wurtzite boron nitride by DFT-r2SCAN (remark: without LO-TO splitting) -> highest Γ-point phonon frequency 1142 cm^-1; vs expt.: BN (hexagonal layered (h-BN), P63/mmc): highest zone-centre phonon 1365 cm⁻¹ (powder, Raman spectroscopy)
Pt2LiIn (space group P4/mmm) by DFT-PBEsol (remark: without LO-TO splitting) -> highest Γ-point phonon frequency 384 cm^-1
rock-salt sodium bromide by PBE+D3(BJ) (remark: without LO-TO splitting) -> highest Γ-point phonon frequency 146 cm^-1; vs expt.: NaBr (Fm-3m): highest zone-centre phonon 135 cm⁻¹ (film, far-infrared transmission)
Sr₂AsH (space group P4/mmm) by DFT-PBE (remark: without LO-TO splitting) -> highest Γ-point phonon frequency 769 cm^-1
ordered In₀.₇₅Ga₀.₂₅S (space group Cmmm) by MACE-MPA-0 (machine-learned potential) (remark: without LO-TO splitting) -> highest Γ-point phonon frequency 208 cm^-1
LuTlPI (space group R3m) by PBE+D3(BJ) (remark: without LO-TO splitting) -> highest Γ-point phonon frequency 263 cm^-1
PbSnSSe (space group Pmm2), +3% shear strain between [010] and [100] by DFT-r2SCAN (remark: without LO-TO splitting) -> highest Γ-point phonon frequency 176 cm^-1
BaBiSe₂Br (space group I4mm) by SevenNet-l3i5 (machine-learned potential) (remark: doubtful: it relaxed to a cell whose proportions differ from the given one's by over 8%; without LO-TO splitting) -> highest Γ-point phonon frequency 153 cm^-1
InGaN2 (space group P-4m2), -3% biaxial strain in the (001) plane, other dimensions held by DFT-PBE (remark: without LO-TO splitting) -> highest Γ-point phonon frequency 649 cm^-1
TaWC₂ (space group P-3m1) by DFT-PBE (remark: without LO-TO splitting) -> highest Γ-point phonon frequency 659 cm^-1
InGaSeTe (space group R3m), -2.4% biaxial strain in the (0001) plane by PBE+D3(BJ) (remark: without LO-TO splitting) -> highest Γ-point phonon frequency 259 cm^-1
Se (selenium) (space group P3₁21) by DFT-r2SCAN (remark: doubtful: it relaxed to a cell whose proportions differ from the given one's by over 8%; without LO-TO splitting) -> highest Γ-point phonon frequency 245 cm^-1; vs expt.: highest zone-centre phonon 236 cm⁻¹ (chain-structured selenium, powder, Raman spectroscopy)
SnWO5 (space group Pm) by DFT-PBE (remark: without LO-TO splitting) -> highest Γ-point phonon frequency 854 cm^-1
ordered AlAs₀.₅Sb₀.₅ (space group C222) by DFT-PBEsol (remark: without LO-TO splitting) -> highest Γ-point phonon frequency 360 cm^-1
TiCoCuAg (space group P4mm) by PET-OMat-S (machine-learned potential) (remark: without LO-TO splitting) -> highest Γ-point phonon frequency 250 cm^-1
Ti₄C₃N (space group Pm-3m), +3% uniaxial strain along [001] by GFN1-xTB (tight binding) (remark: without LO-TO splitting) -> highest Γ-point phonon frequency 553 cm^-1
rock-salt hafnium carbide (space group Fm-3m), +1% biaxial strain in the (001) plane, other dimensions held by SevenNet-0 (machine-learned potential) (remark: without LO-TO splitting) -> highest Γ-point phonon frequency 350 cm^-1
CsPbBr₂Cl (space group P4/mmm), +1% biaxial strain in the (110) plane by DFT (LDA) (remark: without LO-TO splitting) -> highest Γ-point phonon frequency 136 cm^-1
trigonal Te (space group P3121) by r2SCAN+rVV10 (remark: without LO-TO splitting) -> highest Γ-point phonon frequency 137 cm^-1; vs expt.: highest zone-centre phonon 142 cm⁻¹ (Raman)
LiInO₂ (lithium indium oxide) (space group P4₁2₁2) by DFT-PBEsol (remark: without LO-TO splitting) -> highest Γ-point phonon frequency 622 cm^-1
Sc2AlN3 (space group C2/m) by PET-OMat-S (machine-learned potential) (remark: without LO-TO splitting) -> highest Γ-point phonon frequency 697 cm^-1
Ba2PCl (space group R-3m), +4.5% uniaxial strain along [1-100], other dimensions held by DFT-PBE (remark: without LO-TO splitting) -> highest Γ-point phonon frequency 212 cm^-1
AgPbAs (space group P4₂/mmc), at 6 GPa by SevenNet-l3i5 (machine-learned potential) (remark: without LO-TO splitting) -> highest Γ-point phonon frequency 268 cm^-1
ordered AlP₀.₅As₀.₅ (space group R3m), +1.5% biaxial strain in the (11-20) plane by DFT-PBEsol (remark: without LO-TO splitting) -> highest Γ-point phonon frequency 404 cm^-1
ordered In₀.₅Ga₀.₅Te, freestanding sheet by DFT-PBE (remark: without LO-TO splitting) -> highest Γ-point phonon frequency 238 cm^-1
alpha-titanium (space group P6₃/mmc), +2.4% biaxial strain in the (0001) plane, other dimensions held by DFT-PBEsol (remark: without LO-TO splitting) -> highest Γ-point phonon frequency 187 cm^-1
FePt₃B₂ (space group Fmm2) by SevenNet-l3i5 (machine-learned potential) (remark: doubtful: it relaxed to a cell whose proportions differ from the given one's by over 8%; without LO-TO splitting) -> highest Γ-point phonon frequency 462 cm^-1
PdF2 (space group P42/mnm), on the lattice of NiF2 by PET-OMat-S (machine-learned potential) (remark: without LO-TO splitting) -> highest Γ-point phonon frequency 615 cm^-1
LiRh (space group P-6m2) by DFT (LDA) (remark: without LO-TO splitting) -> highest Γ-point phonon frequency 464 cm^-1
TaSbO₅ (space group I4mm) by SevenNet-0 (machine-learned potential) (remark: without LO-TO splitting) -> highest Γ-point phonon frequency 996 cm^-1
Zr₃GeO₈ (space group Amm2) by DFT-PBEsol (remark: without LO-TO splitting) -> highest Γ-point phonon frequency 790 cm^-1
ordered PbZr₀.₅Ti₀.₅O₃ (space group Amm2) by SevenNet-l3i5 (machine-learned potential) (remark: without LO-TO splitting) -> highest Γ-point phonon frequency 776 cm^-1